Simulation summary

Calculations on defect stannite ZnIn$_{2}$Se$_{4}$ with GGA-PBEsol yield a mean atomic volume of 27 Å³ per atom. Measurements on ZnIn2Se4 (I-4) find a volume of 26.60 Å³/atom (diffraction).
With DFT-LDA, we obtain for ordered Ge$_{0.25}$Si$_{0.75}$ in P$\bar{4}$m2 a mean atomic volume of 20 Å³ per atom.